Hf4Ge4SeS3 [I4mm] | GGA-PBEsol | K0 133 GPa
Al2GaIn3Sb6 [P3m1] | PET-MAD-S 1.6+D3(BJ) (machine-learned potential) | average volume per atom 31.6 Å^3/atom
InGa2Y3N6 [C2/m] | r²SCAN | average volume per atom 12.9 Å^3/atom
ilmenite-type NiMnO3 [R-3] | ωB97X | computed band gap 8.24 eV [observed: NiMnO3 (rhombohedral, R-3): band gap = 2.2 eV (nanostructure, UV-visible absorption)]
Al4TaTi [Amm2] | PBEsol+DMFT | max. long-lived d moment (PM state) 0.100 Bohr magnetons | max. d-shell μ_inst 1.639 Bohr magnetons | quasiparticle mass enhancement 1/Z 1.066
AlGa3InN5 [R3m] | GGA-PBEsol (remark: doubtful) | low-frequency dielectric constant 11.1
Zr2Fe2Al [Immm], +3% uniaxial strain along [100], other dimensions held | EAM (force field) | strain-induced change in total energy 7.324 meV/atom | uniaxial tensile stress (negative in compression) 4.657 GPa
CaZnGe [F-43m] | HSE | average volume per atom 22.0 Å^3/atom
Ca2AuO2Br [R-3m], -1.5% biaxial strain in the (0001) plane | DFT-LDA | strain-induced change in total energy 3.639 meV/atom | average in-plane stress (tensile positive) -2.126 GPa
Ba2SeH2 [P-3m1] | GGA-PBEsol | CBM effective mass 0.63 m₀
Sr2MgTe3 [P-3m1] | DD-r2SCANH | computed minimum direct band gap 3.481 eV
Ag2HgSnS4 [I-42m] | HSE | average volume per atom 24.9 Å^3/atom
ZrHfSe2Te2 [P-3m1] | HSE06+D3(BJ) | computed band gap 0.00 eV
Ni2AuTa [I4/mmm], lattice parameters set to TaRhNi2 values | r²SCAN | average nearest-neighbour interatomic distance 2.615 Å | mean distance between the gold site and the 12 closest atoms 2.632 Å
AlGa3N3Sb [P3m1] | r²SCAN | density of states within about 0.2 eV of the Fermi energy 0.117 states/eV per atom
RhLiRbCsBr6 [P3m1], under biaxial strain of -1.5% in the (11-20) plane | mBEEF | computed minimum direct band gap 2.124 eV